First-principles data

## copper indium aluminum selenide (Cu2InAlSe4) (space group I-4), (001)-plane biaxial strain: -0.75%
PBEsol results
remark: without LO-TO splitting
top optical phonon: 339 cm-1

## Sr2TiSnO6 (space group C2/m)
HSE06 results
theoretical smallest direct gap: 4.767 eV

## ruthenium oxide (RuO2) (space group P42/mnm)
r2SCAN results
volume: 10.4 Å³/atom
experimental value: volume = 10.46 Å³/atom (diffraction)

## A15 Cr3Ge, (001)-plane biaxial strain: -3%
LDA results
density of states within about 0.2 eV of the Fermi level: 0.724 states/eV per atom
energy relative to the unstrained cell: 39.66 meV/atom
mean in-plane stress, positive in tension: -19.98 GPa

## Tl2Ga2S3Te (space group P3m1), external pressure of 2 GPa
LDA results
lowest optical phonon at the zone centre (negative if imaginary): 21.27 cm⁻¹

## Li2HfO3 (space group C2/m)
r2SCAN+D3(BJ)-ATM results
mean electronic relative permittivity: 3.595
long-wavelength refractive index (mean over directions): 1.896

## Ag6N2O6SeS (space group R3)
r2SCAN results
lowest optical phonon at the zone centre (negative if imaginary): 44.86 cm⁻¹
mean electronic relative permittivity: 4.850
long-wavelength refractive index (mean over directions): 2.202

## hafnium zirconium oxide (HfZr2O) (space group Cmmm), lattice fixed to that of HfTi2O
PBEsol results
density of states within about 0.2 eV of the Fermi level: 0.395 states/eV per atom
mean Fermi velocity: 5.284 10⁵ m/s
Drude plasma energy (mean over directions): 5.068 eV
resistivity times mean free path, ρλ (mean over directions): 11.78 10⁻¹⁶ Ω m²

## Ni5GeAl (space group P4/mmm)
PET-OMat-S (machine-learned potential) results
energy of formation: -0.20 eV/atom

## Ba2Mg2SeS3 (space group Pmm2)
rev-vdW-DF2 results
energy of formation: -1.86 eV/atom

## hafnium tungsten carbide (HfW2C2) (space group Immm), lattice fixed to that of TiW2C2
r2SCAN results
lowest optical phonon at the zone centre (negative if imaginary): 156.1 cm⁻¹

## ZrGeS3Se (space group Cmc21)
LDA results
hole mass (harmonic mean over directions): 0.454 m_e